DFT results

formula  space group  system  functional  calculated band gap [eV]  lab value
InCuBa₂  #225  -  HSE06  0.00  -
beta-Mo₂ZrO₈  -  -  GW (G0W0@r2SCAN)  4.59  -
GaAl3PAs3  Cm  -  HSE06  2.11  -
SnAlV₄C₂  #187  -  HSE06  0.00  -
AlW₃Nb₂  #166  constrained to the Nb₂V₃Al lattice  HSE06  0.00  -
AlAgS₂  #156  -  r2SCAN  2.32  AlAgS2 (chalcopyrite, I-42d): band gap = 3.13 eV
GaAuSSe  #8  constrained to the InGaSSe lattice  HSE06+D3(BJ)  0.00  -
Ti2Rh  I4/mmm  -3.6% biaxial strain in the (001) plane  HISS  0.00  unstrained Ti2Rh (phase not stated): band gap = 0 eV (a metal, no gap)
SnAuCu  #216  -  HSE06  0.00  -
Si₃GeTe₄I₄  #1  -  sX-LDA  1.05  -
AuRbS  #63  constrained to the KAuS lattice  DD-RSH-CAM  3.67  -
HgNiBa₂  #160  -  HSE06  0.00  -
gamma-GeSe  P63mc  -  HSE12  0.32  GeSe (P63mc): optical gap = 0.5 eV (nanostructure, doped, 295 K, synchrotron FTIR absorbance)
Mg₂SrBa₂As₄  #12  -  r2SCANh  0.60  -
NiMn  #51  constrained to the MnPt lattice  PBEsol  0.00  unstrained NiMn (L1_0, P4/mmm): band gap = 0 eV (a metal, no gap)
rhombohedral FeLaO₃  -  (0001) biaxial strain, ε_∥ = +2.4%, ε_⊥ = 0  vdW-DF-C09  0.00  -
Ag₂CaSiSTe₃  #8  -  evGW@r2SCAN  2.40  -
Ga₂Au₂SSe₃  #5  -  DD-RSH-CAM  1.52  -
CuNiPdSi  #119  -  HSE12  0.00  -
CsCl₂  #12  constrained to the CsBr₂ lattice  GW (G0W0@r2SCAN)  5.49  -
Ba2AgO3  Immm  -  HSE06  0.00  -
PbMgCs₂Te₄  #121  -  DD-r2SCANH  1.48  -
SnInAlSrO₆  #146  -2% isotropic strain within the (112̄0) plane  RS-DDH  5.81  -
MgTi2O4  Cmcm  -  TPSS  0.00  -
Pd2AgSn2  P-3m1  -  r2SCAN+SOC  0.00  -
PdTa₂Si₂  #71  -  HSE06  0.00  -
TiCaO₃  #148  -  HSE06  5.42  TiCaO3 (Pnma): band gap = 3.62 eV
Ta₂HfSnS₈  #10  -  LDA  0.00  -
PdCu  R-3m  -  HSE06  0.00  PdCu (Pm-3m): band gap = 0 eV (metallic, no gap)
ZnPb₂O₂Br₂  #12  -  HSE06  3.20  -
ZrCaN₂  #166  at 3 GPa  HSE06  1.39  -
Al₄PAsSb₂  #115  -  HSE06  1.29  -